Computed values

Nb-Ni-Al compound NbNi3Al4 (space group Pm, no. 6) | r²SCAN | ΔEf: -0.43 eV atom⁻¹
rubidium hexachlorozirconate (space group R-3, no. 148), +3.6% biaxial strain in (11-20), no Poisson relaxation | r2SCAN+D3(BJ) (remark: doubtful: a control may not isolate what it is meant to, or may not be quite as described; without LO-TO splitting) | top zone-centre optical mode: 324 1/cm
CaNiAu (space group Imma) | PBEsol | DOS near EF (about ±0.2 eV): 0.431 states/eV per atom | GH: 44.26 GPa | Hill-averaged Young's modulus: 116.2 GPa | unscreened plasma energy averaged over polarisation directions: 3.148 eV | ρ0λ averaged over transport directions: 22.87 10⁻¹⁶ Ω m² | Poisson's ratio from the Hill-averaged bulk and shear moduli: 0.313
wurtzite aluminum nitride (space group P6_3mc, no. 186), -0.5% strain applied along the [0001] axis | HSE06 | calculated minimum direct band gap: 5.627 eV [observed: unstrained AlN (adamantine, P63mc): band gap = 6.2 eV (300 K)]
BaScTe2F (space group P4/mmm, no. 123) | PBEsol (remark: without LO-TO splitting) | top zone-centre optical mode: 322 1/cm
strontium iridium oxide SrIrO3 (space group Imma, no. 74) | PBEsol | lowest zone-centre optic mode frequency (negative when imaginary): 98.63 1/cm
Au-Ni-Sn compound AuNi2Sn (space group P4/mmm, no. 123) | HSE12+SOC | DOS near EF (about ±0.2 eV): 0.269 states/eV per atom | average band velocity magnitude at EF: 7.571 10⁵ m/s
lithium thiogallate (space group I-42d, no. 122) | HSE06 | calculated minimum direct band gap: 4.220 eV [observed: LiGaS2 (Pna21): optical gap = 4.02 eV (at 80 K, from a Tauc plot of absorption, on a single crystal)]
magnesium hafnium indium carbide MgHf4InC2 (space group P-6m2, no. 187) | LDA | calculated energy band gap: 0.00 eV
TaMoCN (space group Pmm2) | r2SCAN-L | ΔEf: -0.74 eV atom⁻¹
W2Mo2Se5Te3 (space group P3m1) | HSE06 | calculated minimum direct band gap: 1.131 eV | harmonic average of the effective mass of holes over crystal directions: 1.078 mₑ
Nb (space group Im-3m), +1% biaxial strain in the (001) plane | SG4 | DOS near EF (about ±0.2 eV): 1.518 states/eV per atom | average band velocity magnitude at EF: 5.583 10⁵ m/s | unscreened plasma energy averaged over polarisation directions: 9.297 eV | basal-plane Drude plasma energy ħω_p: 9.231 eV | c-axis unscreened plasma energy: 9.428 eV | ρ0λ averaged over transport directions: 3.870 10⁻¹⁶ Ω m² [observed: unstrained Nb (Im-3m): plasma energy = 7.91 eV (from infrared Drude fit, optical), plasma energy = 7.21 eV (from infrared Drude fit, optical), product of resistivity and mean free path = 3.7 10⁻¹⁶ Ω m² (the empirical constant of Goodman and Kuhn)]